DFT results

At the DFT (PBEsol) level, rhombohedral ordered Na₀.₅Li₀.₅MgCl₃ (space group No. 146) (compare: mixture) shows a volume in PBEsol of 20.91 Å³ per atom and a formation energy in PBEsol of -1.878 eV per atom.

According to r2SCAN, of the electrons alone, at long wavelengths, rhombohedral NaHfF₅ (space group No. 148) has a refractive index of 1.501 and a birefringence of 0.008.

In the lab, SrTa2O6 (Pnma) shows a band gap of 4.4 eV (powder, diffuse-reflection absorption spectroscopy). At the GW (G0W0@r2SCAN) level, alpha-strontium metatantalate shows a calculated band gap of 5.3 eV.

At the r2SCAN+rVV10 level, cubic MgPtPb (space group No. 216) shows a width of the clear window above the lowest plasmon of 0.00 eV, a width of the hyperbolic range of photon energy of 0.00 eV, a chroma C* of 46, a lightness L* of 86, a redness a* of -3 and a yellowness b* of 46.

According to vdW-DF-cx, rhombohedral thallium antimony sulfide (space group No. 166) has a net magnetic moment of 0.0 μB/atom.

At the r2SCAN, of the electrons alone, at long wavelengths level, tetragonal thallium gallium telluride (space group No. 140) shows a birefringence of 0.162 and a refractive index of 3.427.

At the derived from perturbation theory for the dielectric response (r2SCAN) level, Pb2Cu2Te3 (space group Pnma) shows a mean Born charge of Pb of 4.87 e and a largest principal refractive index of 4.44.

At the r2SCAN meta-GGA level, monoclinic BePO₂N (space group No. 9) shows a volume of 10 Å³/atom.

According to r2SCAN+rVV10, m-lanthanum vanadate has a density of 5.11 g/cm³, an energy above competing phases of -168 meV/atom and a cohesive energy of 6.74 eV/atom.

According to r2SCAN+rVV10, monoclinic zirconium nitride fluoride (space group No. 14) has a volume of 13 Å³/atom.

According to r2SCAN meta-GGA, orthorhombic BaTbFe₂O₅ (space group No. 51) (remark: 4f levels left out) has a calculated band gap of 0.4 eV.

At the r2SCAN meta-GGA level, monoclinic AgAsS₂ (space group No. 15) shows a formation energy of -0.1 eV/atom.